First-principles data

At the DFT-r2SCAN level, the (110) face of CsCrN<sub>2</sub> (Fd-3m, #227) shows a workfunction of 1.57 eV.
According to DFT-r2SCAN, the (110) surface of Ta2NbRe (Fm-3m) has a workfunction of 4.64 eV.
According to DFT-r2SCAN, the (331) surface of Hf2CoIn (Fm-3m) has a workfunction of 4.26 eV.
At the DFT-r2SCAN level, the (11-20) face of Fe<sub>2</sub>Co<sub>3</sub>Al (P-3m1, #164) shows a workfunction of 4.86 eV.
According to DFT-r2SCAN, the (114) face of TaW<sub>3</sub> (Immm, #71) has a workfunction of 4.38 eV.
According to DFT-r2SCAN, the (110) face of ScHf<sub>4</sub>TaGe<sub>4</sub> (P4/m, #83) has a workfunction of 4.18 eV.
According to DFT-r2SCAN, the (110) face of Ti<sub>3</sub>Bi (Cmcm, #63) has a workfunction of 4.00 eV.
At the DFT-r2SCAN level, the (10-1) face of Hf<sub>2</sub>NiP (P2<sub>1</sub>/m, #11) (spin-restricted) shows a workfunction of 4.15 eV.
According to DFT-r2SCAN, the (023) face of Zr<sub>3</sub>ZnS (Cmcm, #63) has a workfunction of 3.92 eV.
Experiment gives NiAl (Pm-3m) a work function of 4.8 eV (single crystal, (110) face). At the DFT-r2SCAN level, the (221) surface of B2 NiAl (Pm-3m) (no spin) shows a workfunction of 4.61 eV.
At the DFT-r2SCAN level, the (20-21) face of La<sub>2</sub>PtSi<sub>3</sub> (P6/mmm, #191) shows a workfunction of 3.45 eV.
According to DFT-r2SCAN, the (201) face of Ti<sub>2</sub>V<sub>3</sub>C<sub>4</sub> (C2/m, #12) has a workfunction of 3.50 eV.
According to DFT-r2SCAN, the (312) surface of Ta2Si (I4/mcm) has a workfunction of 4.19 eV.
According to DFT-r2SCAN, the (10-10) surface of Ti5As3 (P63/mcm) has a workfunction of 4.23 eV.
According to DFT-r2SCAN, the (103) face of Zr<sub>2</sub>Zn (I4/mmm, #139) has a workfunction of 4.18 eV.
According to DFT-r2SCAN, the (101) face of La<sub>3</sub>CoSi<sub>2</sub> (Pnma, #62) has a workfunction of 2.53 eV.
At the DFT-PBEsol level, the (010) face of Sr<sub>2</sub>NiRh<sub>2</sub> (Cmce, #64) shows a workfunction of 2.32 eV.
At the DFT-r2SCAN level, the (115) face of YMg<sub>4</sub>Pd<sub>15</sub> (P4/mmm, #123) shows a workfunction of 4.41 eV.
According to DFT-r2SCAN, the (211) face of Ti<sub>2</sub>Ge (I4/mcm, #140) has a workfunction of 4.24 eV.
According to DFT-r2SCAN, the (111) face of Ti<sub>2</sub>C (Fd-3m, #227) has a workfunction of 4.59 eV.
According to DFT-r2SCAN, the (001) face of Gd<sub>2</sub>PtGe<sub>2</sub> (C2/m, #12) has a workfunction of 3.39 eV.
According to DFT-r2SCAN, the (100) surface of Fe2MnGa (Immm) has a workfunction of 3.81 eV.
At the DFT-r2SCAN level, the (010) face of NbNiAl (Amm2, #38) shows a workfunction of 4.50 eV.
According to DFT-r2SCAN, the (12-30) face of Sr<sub>3</sub>IrN<sub>3</sub> (P6<sub>3</sub>/m, #176) has a workfunction of 2.69 eV.
At the DFT-r2SCAN level, the (001) face of ZrVMo (Imma, #74) shows a workfunction of 3.63 eV.
According to DFT-r2SCAN, the (210) face of LiPtZn<sub>3</sub> (P2<sub>1</sub>3, #198) has a workfunction of 3.98 eV.
At the DFT-r2SCAN level, the (112) surface of WCoB (Pnma) (no spin) shows a workfunction of 4.89 eV.
According to DFT-r2SCAN, the (100) face of Sc<sub>4</sub>Pt<sub>7</sub>Si<sub>2</sub> (Pbam, #55) has a workfunction of 4.16 eV.
At the DFT-r2SCAN level, the (311) face of Nd<sub>2</sub>MnGa<sub>6</sub> (Fm-3m, #225) shows a workfunction of 3.78 eV.
At the DFT-r2SCAN level, the (110) face of V<sub>3</sub>Zn<sub>2</sub>N (P4<sub>1</sub>32, #213) shows a workfunction of 4.26 eV.
According to DFT-r2SCAN, the (013) surface of Gd2Ni2Al (Immm) has a workfunction of 3.46 eV.
At the DFT-r2SCAN level, the (110) surface of Ti3Pd5 (P4/mmm) shows a workfunction of 4.34 eV.